crystal  symmetry  system  observed  method  remark  result
intermetallic IrRh$_4$In$_5$  P4/mmm  (101)-oriented surface, 12.2 Å film  -  DFT-HSE06  doubtful: it includes the strain energy of another functional's geometry  surface energy γ 1.9 J m-2
uranyl fluoride  R-3m  -  -  HISS+SOC  -  calculated lowest direct bandgap 5.936 eV
hexagonal Pd2Ge  P-62m  Bi substituting for Ge (site 1 of 2), 16.7% Bi  -  DFT-r2SCAN  -  unit-cell parameter a 6.984 Å; c 3.345 Å; mean dopant–neighbour distance over the 9 closest atoms 2.733 Å; change in cell volume per atom 4.388 %
ZrNiSi$_2$ (zirconium nickel silicide)  Cmcm  cobalt substitutional on nickel (CoNi), 1 in 8  -  HISS  -  density of states within about 0.4 eV of the Fermi energy 0.164 states/eV per atom
intermetallic LaAg$_6$Al$_2$  P4/mmm  tin substitutional on aluminum (SnAl), 1 in 8  -  DFT-HSE06  -  substitution energy -0.3 eV
PrRuGe  P4/nmm  -  ordered moment = 2.39 μB (for Pr, by neutron diffraction)  PBEsol+SOC  -  density of states within about 0.2 eV of the Fermi energy 2.509 states/eV per atom; maximum spin magnetic moment on a single atom 1.914 μ_B; maximum absolute site-resolved orbital moment m$_{orb}$ 1.354 μ_B
copper diselenide  -  (10-10) surface slab, about 10 Å thick, with Te for the outermost Se  -  DFT (LDA)  -  work function φ 4.9 eV
intermetallic Ni$_2$InSn  Pmm2  cobalt substitutional on nickel (CoNi) (site 1 of 4), 1 in 12  -  DFT-PBEsol  -  density of states within about 0.4 eV of the Fermi energy 0.525 states/eV per atom